DFT (PBEsol) run on ordered Sn0.4Ge0.6Se0.2Te0.8 in Cm, (010) face, film 4.2 angstroms in thickness finished: ⟨d_NN⟩ = 2.749 Å
DFT (PBE) run on P3SY4 in Pm-3m finished: ρ = 4.470 g cm⁻³, ⟨d_NN⟩ = 2.815 Å, unit-cell parameter a = 5.631 Å, average distance d_avg from S to the 6 nearest atoms = 2.815 Å, average distance d_avg from P to the 6 nearest atoms = 2.815 Å
DFT (PBEsol) run on Cd4LaNaP4 in P2/m, (100) face, film 7.0 angstroms in thickness finished: CBM depth below vacuum = 3.4 eV
r2SCAN meta-GGA run on AsCl2K4Na4P in Pm, Te at the Cl position (TeCl) (site 2 of 2), 1-in-4 replacement finished: unit-cell parameter a = 8.330 Å, b = 4.751 Å, c-axis lattice parameter = 9.029 Å, doped-site bond distance d_avg, averaged over the 9 nearest neighbours = 3.376 Å, change in cell volume per atom = 2.548 %
DFT-LDA run on AlInO3 in R32 finished: elastic stiffness coefficient c13 = 132.8 GPa, elastic stiffness coefficient c33 = 308.7 GPa, elastic stiffness coefficient c44 = 89.15 GPa, VRH Poisson's ratio = 0.307
HSE06 hybrid DFT run on Al5P2As2Sb in Imm2, (010) surface, 6.0 Å film finished: CBM depth below vacuum = 4.9 eV
HSE06+D3(BJ) run on wurtzite BP, (10-10) face, film 11.0 angstroms in thickness finished: calculated bandgap energy = 1.3 eV; vs observed: bulk BP (F-43m): band gap = 2.0 eV (298 K)
optB88-vdW run on SnSSe in Cm, sheet, 1 layer finished: calculated bandgap energy = 0.9 eV; vs observed: SnSSe (alloy, P-3m1): band gap = 1.59 eV (nanostructure, diffuse reflectance)
PBE+D3(BJ) run on P2SiZn in P3m1, (11-20) face, film 3.7 angstroms in thickness finished: CBM depth below vacuum = 4.2 eV
DFT-LDA run on Sn2Pb3Si3 in P3m1 finished: DOS near E_F (about ±0.4 eV) = 0.158 states/eV per atom
r²SCAN+rVV10 run on CdTeMoO6 in P-421m, sheet, 2 layers finished: IP = 8.3 eV
WC run on OZn, (10-10)-oriented film, thickness ~11 Å, Cd replacing the outermost Zn atoms finished: IP = 5.3 eV
r²SCAN+D3(BJ) run on NbS4Sn in P3m1, neutral interstitial Sn (Sn_{i}), 24 atoms per supercell, pure elements as reference finished: formation energy E_f = 0.6 eV
DFT-LDA run on WReS3Te in P21/m finished: DOS near E_F (about ±0.4 eV) = 0.381 states/eV per atom
DFT (PBEsol) run on GeNiPdSi in P2_1/m finished: unit-cell parameter a = 5.411 Å, b = 3.428 Å, c-axis lattice parameter = 5.989 Å
RPBE run on ZrSnSe4 in Imma, (110) surface, 10.9 Å film finished: calculated bandgap energy = 0.6 eV
DFT (PBE) run on CoPd in R-3m, (11-20) surface, 9.2 Å film finished: work function φ = 4.2 eV
PBE+D3(BJ) run on CdCl2 in R-3m, 2D sheet, thickness of 2 layers finished: energy of cleavage = 0.2 J/m2
DFT (PBE) run on Al3Cu in P4/mmm, (110) face, film 3.9 angstroms in thickness finished: work function φ = 4.4 eV
r2SCAN meta-GGA run on δ′-NNb in P6_3/mmc, neutral Nb vacancy (VNb), periodic cell with 36 atoms finished: average outward displacement of the defect's nearest neighbors = 0.095 Å, maximum displacement of a host atom from its unrelaxed position = 0.114 Å
HSE06@PBE run on InGa2P3 in P63mc, (10-10) surface, 3.4 Å film finished: calculated direct gap E_g,dir = 2.768 eV
PBE+D3(BJ) run on fcc Cs, (110) face, film 16.1 angstroms in thickness finished: work function φ = 2.0 eV; vs observed: Cs (bcc, Im-3m): work function = 2.18 eV (single crystal, (110) face)
r2SCAN meta-GGA run on GaN3Sc2 in Cmc2_1, (100) face, film 5.4 angstroms in thickness finished: CBM depth below vacuum = 1.9 eV
r2SCAN meta-GGA run on hexagonal close-packed Ru, (10-10) face, film 9.3 angstroms in thickness finished: DOS near E_F (about ±0.2 eV) = 1.243 states/eV per atom